Crystal & Space group & System & Method & Remark & Result & lab value \\
\hline
WVS2Se2 & P3m1, #156 & -1% (0001) biaxial strain & SCAN & - & total magnetic moment per atom 0.15 μ_B/atom & - \\
InGa2N3 & P3m1 & - & LDA & - & volume 12.5 Å³/atom & - \\
CdHg$_{2}$SeTe$_{2}$ & P3m1 & - & HSE06 & - & theoretical electronic band gap 0.00 eV & - \\
MoSeTe & C2/m & - & rev-vdW-DF2 & - & ΔE$_{f}$ -0.46 eV per atom & - \\
Cd$_{2}$SnGeO$_{6}$ & R3 & +1.6% biaxial strain in the (0001) plane & PBE & - & lattice parameter a 5.474 angstrom; c lattice constant 14.98 angstrom; theoretical density 6.564 g cm⁻³; mean nearest-neighbor separation 2.036 angstrom; d$_{min}$(Sn–first shell) 2.095 angstrom; d$_{max}$ from Sn to its first coordination shell 2.145 angstrom & - \\
Cu$_{2}$Al$_{2}$SbPCl$_{2}$ & C2 & +1.6% biaxial strain in the (100) plane, other dimensions held & PBE & - & mean nearest-neighbor separation 2.310 angstrom; d$_{min}$(Cu–first shell) 2.207 angstrom; d$_{max}$ from Cu to its first coordination shell 2.207 angstrom & - \\
strontium cobalt aluminum oxide Sr$_{2}$CoAl$_{3}$O$_{8}$ & P2$_{1}$ & - & r²SCAN & - & total magnetic moment per atom 0.28 μ_B/atom & - \\
hcp Pd & P63/mmc & - & PBEsol & - & lowest q = 0 optical phonon frequency ν$_{opt}$ (minus sign if imaginary) 72.17 cm⁻¹ & - \\
Co9S8 & Fm-3m & -3% uniaxial strain along [001] & PBEsol & - & volume 13.0 Å³/atom & unstrained Co9S8 (Fm-3m): volume = 14.39 Å³/atom (diffraction) \\
hexagonal Li$_{3}$P & - & +3% biaxial strain in the (0001) plane & CHGNet 0.3.0 (machine-learned potential) & - & energy relative to the unstrained structure 7.385 meV per atom; average in-plane normal stress (+ tensile, − compressive) 2.642 GPa & - \\
Pt$_{3}$PdGeSi$_{3}$ & Pm & +0.5% biaxial strain in the (010) plane & PET-MAD-S 1.6 (machine-learned potential) & - & volume 15.4 Å³/atom & - \\
SnGeSi$_{14}$ & P-42m & - & GFN1-xTB (tight binding) & - & lowest q = 0 optical phonon frequency ν$_{opt}$ (minus sign if imaginary) 68.23 cm⁻¹ & - \\
rock-salt RbBr & Fm-3m & at 2 GPa & PW91+SOC & - & theoretical electronic band gap 4.41 eV & RbBr (rock salt, Fm-3m) at ambient pressure: band gap = 7.2 eV (mostly low-temperature values) \\
cadmium tin antimonide CdSnSb$_{2}$ & I-42d & +1.5% biaxial strain in the (001) plane & HSE06 & doubtful: the step to a band edge, which was taken from another method's bands, may not hold here & theoretical electronic band gap 0.00 eV & - \\
B2 ZrRu & Pm-3m & - & PBEsol & - & near-Fermi-level density of states (DOS, window half-width ≈ 0.2 eV) 0.297 states/eV per atom; Fermi-surface average of v$_{F}$ 6.346 10⁵ m/s; Drude plasma energy ħω_p averaged over directions 4.943 eV; (ρλ)_avg over directions 15.84 10⁻¹⁶ Ω m² & - \\
lead zirconium titanium oxide Pb$_{2}$ZrTiO$_{6}$ & Fm-3m & - & PBEsol & doubtful & effective mass of electrons 0.71 mₑ & - \\